First-principles data

compound & space group & system & theory & result & experiment \\
\hline
delafossite AgAlO2 & R-3m & -0.75% uniaxial strain along [1-100] & WC & theoretical electronic band gap 1.43 eV & unstrained AgAlO2 (R-3m): optical gap = 3.6 eV (powder, diffuse reflectance) \\
half-Heusler LuPtBi & F$\bar{4}$3m & - & r2SCAN & bulk modulus K 104 GPa & - \\